Calculated properties

Sc₆Mg₂C(110) (Fm3̄m, #225) / r2SCAN+rVV10 / surface energy 1.50 J/m2
scheelite-type YVO₄ / r2SCAN+rVV10 / volume 11.7 Å³/atom; vs experiment: YVO4 (I41/amd): volume 13.28 Å³/atom (diffraction)
YAlO3 (Pnma) / derived from a search for surface states (r2SCAN) (remark: may differ on a face or cut of like energy) / share of the crystal's semilocal gap that the face keeps 66 %
DyCuOSe (P4/nmm) / DD-r2SCANH (remark: 4f levels left out) / excess of the least direct gap over the band gap by DD-r2SCANH 0.00 eV
BaSiF₆ (R3̄m, #166) / HSE / energy of formation -3.71 eV/atom; vs experiment: formation enthalpy -2894 kJ/mol (298 K)
Al₂Ge₂O₇ (C2/c, #15) / r²SCAN / energy of formation -2.48 eV/atom
Er₂Al(010) (Pnma, #62) / r²SCAN / surface energy 1.25 J/m2
CuMg2InSe4 (Pmn21), carriers: holes / HSE / hole mass in HSE06, in the lightest direction 1.02 mₑ / hole mass in HSE06, in the heaviest direction 1.83 mₑ / assured density-of-states mass of the holes in HSE06 1.38 mₑ / complexity factor of the holes in HSE06 0.9 / assured complexity factor of the holes in HSE06 0.9 / least vertical distance from the holes' band to the next, near its edge, in HSE06 0.02 eV
Re2B3 (P63/mmc), (10-10) surface / RPBE / adsorption energy of C by RPBE 0.13 eV
Rb₂WSe₄(001) (Pnma, #62) / r2SCAN+rVV10 / surface energy 0.19 J/m2
Zr₂Au (I4/mmm, #139) / RPA on RPBE's orbitals, for r2SCAN's lowest face / surface energy by the RPA 1.81 J/m²
RbAg3Al2 (Cmcm), interstitial O / r²SCAN / binding energy of one added O atom 3.42 eV / volume that one added O atom takes up 9.5 Å³ / change of the cell's net moment with one O atom added 0.00 μB
MgHgSi₂P₄(102) (I4̄, #82) / r²SCAN / surface energy 0.83 J/m2
Sc₅Si₂Sb₂ (Cmce, #64) / r²SCAN / energy of formation -0.98 eV/atom
Zn₄SeS₃ (I4̄2m, #121) / r2SCAN+rVV10 / volume 20.1 Å³/atom
CaNdTe₂ (P4/mmm, #123) / r2SCAN+rVV10 / bulk modulus 54 GPa